Calculations on BaSrSn2N4 (space group I-4) with GGA-PBEsol yield a volume of 17.5 Å³ per atom.
Calculations on YRhNiB$_{2}$C (space group I$\bar{4}$m2) with GGA-PBEsol yield a volume of 11.3 Å³ per atom.
With DFT-LDA, we obtain for iron monosilicide (space group Pm$\bar{3}$m) a volume of 9.9 Å³ per atom.
With GGA-PBEsol, we obtain for Li4Ge2S3O3 (space group P1) a volume of 14.4 Å³ per atom.
Calculations on Ga$_{2}$BiSbS$_{4}$ (space group P2/m) with r2SCAN meta-GGA yield a volume of 22.9 Å³ per atom.
With PBEsol+SOC, we obtain for BaAgSn (space group P4/nmm) a volume of 30.2 Å³ per atom.
Calculations on BaSbO$_{2}$Cl (space group Cmcm) with r²SCAN+D3(BJ) yield a volume of 20.7 Å³ per atom. As measured, it has a volume of 20.63 Å³/atom (diffraction).
With GGA-PBEsol, we obtain for NiGa$_{3}$ (space group P4$_{2}$/mnm) a volume of 15.7 Å³ per atom.
With GGA-PBEsol, we obtain for BiSF (space group P63mc) a volume of 21.2 Å³ per atom.
Calculations on BaSb2Al2O7 (space group R32) with r2SCAN meta-GGA yield a volume of 17.2 Å³ per atom.
With Stillinger-Weber (force field), we obtain for ordered Zn$_{0.2}$Cd$_{0.8}$Se (space group I$\bar{4}$) a volume of 26.6 Å³ per atom.
Calculations on wolframite-type magnesium molybdate (space group P2/c) with PET-MAD-S 1.6 (machine-learned potential) yield a volume of 10.9 Å³ per atom. Experiment gives MgMoO4 (C2/m) a volume of 13.23 Å³/atom (293 K, diffraction).
Calculations on HfNiGe (space group P63mc) with r2SCAN meta-GGA yield a volume of 15.4 Å³ per atom.
Calculations on Ni6Co4CuAl (space group Imm2) with GGA-PBEsol yield a volume of 10.6 Å³ per atom.
Calculations on Y$_{6}$CoBr$_{10}$ (space group P$\bar{1}$) with r2SCAN meta-GGA yield a volume of 31.4 Å³ per atom.
With GGA-PBEsol, we obtain for Zr4FeGa (space group P4/mcc) a volume of 18.9 Å³ per atom.
With PET-OMat-S (machine-learned potential), we obtain for Hf$_{2}$Zr$_{3}$C$_{2}$N$_{3}$ (space group I4/mmm) a volume of 12.3 Å³ per atom.
Calculations on SnGe3RuP4 (space group P1) with GGA-PBEsol yield a volume of 18.8 Å³ per atom.
Calculations on MgZn3Ag2F10 (space group Cm) with r2SCAN meta-GGA yield a volume of 12.7 Å³ per atom.
With HSE06 hybrid DFT, we obtain for MoAl (space group P4/nmm) a volume of 15.1 Å³ per atom.
Calculations on NbAgGe$_{2}$ (space group P4/nmm) with r2SCAN meta-GGA yield a volume of 16.8 Å³ per atom.
Calculations on Sc$_{4}$Co$_{3}$RuC$_{8}$ (space group I$\bar{4}$2m) with r²SCAN+rVV10 yield a volume of 10.3 Å³ per atom.
Calculations on SrCaAs$_{2}$P$_{4}$ (space group P1) with OFR2 yield a volume of 22.1 Å³ per atom.
With PET-OMAD-S (machine-learned potential), we obtain for Ba3Mg6Cu2AgIn3 (space group Fmm2) (remark: doubtful: it relaxed to a cell whose proportions differ from the given one's by over 8%) a volume of 26.5 Å³ per atom.
Calculations on Cd4MgZn3S2Te6 (space group Cm) with GGA-PBEsol yield a volume of 29.2 Å³ per atom.
With optPBE-vdW, we obtain for Zn$_{2}$TiSnO$_{6}$ (space group R3) a volume of 11.2 Å³ per atom.
With r2SCAN meta-GGA, we obtain for Zr6Ru2LiZn3 (space group I4mm) a volume of 18.0 Å³ per atom.
With DFT-LDA, we obtain for Nb$_{3}$Te (space group Pm$\bar{3}$n) a volume of 17.3 Å³ per atom.
Calculations on Zr$_{2}$Ti$_{2}$C$_{3}$N (space group R$\bar{3}$m) with PET-OMAD-S (machine-learned potential) yield a volume of 11.1 Å³ per atom.
Calculations on AuCu$_{4}$ (space group I4/m) with EAM (force field) yield a volume of 12.7 Å³ per atom.
Calculations on MoGeSi (space group Fmm2) with r²SCAN+rVV10 yield a volume of 14.1 Å³ per atom.
With r2SCAN meta-GGA, we obtain for SmBiO$_{2}$Br$_{2}$ (space group P4mm) a volume of 21.2 Å³ per atom.